InGaS2, sheet, on the lattice of InGaSe2 | PBE0@PBE | electron affinity: 4.40 eV
C (Ia-3) | GGA-PBEsol | bulk modulus: 409 GPa [expt.: C (diamond, Fd-3m): bulk modulus = 442 GPa (ultrasonic measurement)]
AlCoRu (Cmcm, #63) | GGA-PBEsol | lattice constant a: 4.178 Å | lattice constant b: 8.469 Å | lattice constant c: 4.241 Å | density: 8.277 g/cm³ | mean distance to the nearest neighbour: 2.450 Å | shortest distance from Ru to its first shell of neighbours: 2.471 Å
Al<sub>4</sub>AsGaP<sub>4</sub> (R3m, #160) | r²SCAN | lattice constant a: 3.898 Å | lattice constant c: 47.75 Å | density: 2.984 g/cm³ | mean distance to the nearest neighbour: 2.376 Å | shortest distance from P to its first shell of neighbours: 2.368 Å | longest distance from P to its first shell of neighbours: 2.382 Å
layered alpha-AlLiO<sub>2</sub>, biaxially strained by +1% in the (11-20) plane | rigid-ion Morse (force field) | energy relative to the unstrained cell: 1.786 meV/atom | mean in-plane stress, positive in tension: 3.538 GPa
HfO<sub>4</sub>Sn (F-43m, #216) | GGA-PBEsol | density: 3.406 g/cm³ | mean distance to the nearest neighbour: 1.923 Å | lattice constant a: 8.898 Å | mean distance from the Sn site to its 4 nearest neighbours: 1.931 Å
CaIn2Te4 (I-4) | WC | formation energy: -0.57 eV/atom
scheelite-type O<sub>4</sub>SrW | HSE06@PBE | calculated smallest direct gap: 6.252 eV
AgAu<sub>2</sub> (Cmcm, #63), biaxially strained by -0.5% in the (001) plane | EAM (force field) | energy relative to the unstrained cell: 0.242 meV/atom | mean in-plane stress, positive in tension: -0.468 GPa
AlMoN2 (P-3m1) | r²SCAN | volume: 9.2 Å³/atom
GeSi<sub>2</sub>Ti<sub>2</sub>Zr (Cmmm, #65) | GGA-PBE | volume: 16.3 Å³/atom
H<sub>2</sub>O<sub>5</sub>SZn (P-1, #2) | r²SCAN | hole mass (harmonic mean over directions): 1.762 m_e
CrNbSe<sub>4</sub> (Cmmm, #65) | r²SCAN | magnetic moment: 0.47 μB/atom
TiMo3C4 (C2/m) | PET-OMAD-S (machine-learned potential) | bulk modulus: 307 GPa
AgInO (P-42m, #111) | GGA-PBEsol (remark: without LO-TO splitting) | highest zone-center phonon: 547 cm-1
F<sub>4</sub>FeNi (Cmmm, #65) | SevenNet-0 (machine-learned potential) | bulk modulus: 112 GPa